r²SCAN predicts that MoCrP2 in Imm2 has a mean atomic volume of 14 A^3/atom.
r²SCAN gives Zr2TiZn3 in R-3m, rhombohedral a mean atomic volume of 17 A^3/atom.
r²SCAN gives Cd2PbAs2 in P-3m1, trigonal a mean atomic volume of 25 A^3/atom.
r²SCAN gives ordered TaNiGe0.25Si0.75 in Pm, monoclinic a mean atomic volume of 13 A^3/atom.
r²SCAN predicts that LiNbB4 in Pmmm, orthorhombic has a mean atomic volume of 9 A^3/atom.
r2SCAN+rVV10 predicts that TlGe2I5 in I4/mcm has a mean atomic volume of 36 A^3/atom.
r2SCAN+rVV10 gives Rb3AuPb4 in Imm2, orthorhombic a mean atomic volume of 40 A^3/atom.
PBEsol predicts that Mg2ZnWN4 in Pmn2_1, orthorhombic has a mean atomic volume of 13 A^3/atom.
r2SCAN+rVV10 predicts that ordered Rb0.5Na0.5ScO2 in P2/m, monoclinic has a mean atomic volume of 13 A^3/atom.
r2SCAN+rVV10 predicts that Cs3ScGe3Cl12 in R3m has a mean atomic volume of 31 A^3/atom.
r²SCAN gives CsRuHgAs in Pmmn a mean atomic volume of 30 A^3/atom.
r2SCAN+rVV10 gives SrBi2Te4 in R-3m, rhombohedral a mean atomic volume of 36 A^3/atom.
r2SCAN+rVV10 gives Li2CuAl in P4/nmm, tetragonal a mean atomic volume of 14 A^3/atom.
r²SCAN gives Li5AsS4Cl2 in Amm2, orthorhombic a mean atomic volume of 19 A^3/atom.
r²SCAN predicts that CsRb3Hg3 in P6_3/m, hexagonal has a mean atomic volume of 53 A^3/atom.
r²SCAN predicts that LiPbGaF6 in P-31c has a mean atomic volume of 14 A^3/atom.
r2SCAN+rVV10 gives AgGaGeSe4 in I-4 a mean atomic volume of 25 A^3/atom.
r2SCAN+rVV10 predicts that CsAu2PS4 in I222, orthorhombic has a mean atomic volume of 27 A^3/atom.
HSE06+D3 gives BiOBr (bismuthyl bromide) in Pnma, orthorhombic a mean atomic volume of 21 A^3/atom. When BiOBr (P4/nmm) is measured, the volume is 20.64 Å³/atom (diffraction).
r²SCAN gives Cs4MgBr6 in I4/mcm, tetragonal a mean atomic volume of 45 A^3/atom.
r2SCAN+rVV10 predicts that In2ZrCl6 in P-31m has a mean atomic volume of 32 A^3/atom.
PBE predicts that CaSiP in P-6m2, hexagonal has a mean atomic volume of 21 A^3/atom.
r2SCAN+D4 predicts that Mo2PoO8 in P-3m1, trigonal has a mean atomic volume of 15 A^3/atom.
r²SCAN gives Ni3CdInS2 in R-3m, rhombohedral a mean atomic volume of 16 A^3/atom.
r²SCAN gives ThPtPo in P4/nmm, tetragonal a mean atomic volume of 28 A^3/atom.
PBEsol gives Na2PbMgO4 in P2/m, monoclinic a mean atomic volume of 12 A^3/atom.
r²SCAN gives ZrHg7 in Fm-3m, cubic a mean atomic volume of 23 A^3/atom.
r2SCAN+rVV10 predicts that PbTe2F10 in P-4m2, tetragonal has a mean atomic volume of 16 A^3/atom.
r2SCAN+rVV10 gives La2SnS4 in Cc, monoclinic a mean atomic volume of 24 A^3/atom.
r2SCAN+rVV10 gives Sc(SO4)Cl in Pnma, orthorhombic a mean atomic volume of 16 A^3/atom.
rev-vdW-DF2 predicts that matlockite lead chloride fluoride has a mean atomic volume of 20 A^3/atom. When it is measured, the volume is 20.40 Å³/atom (diffraction).
r2SCAN+D4 gives ordered W0.5Mo0.5Se2 in Pmma, orthorhombic a mean atomic volume of 21 A^3/atom.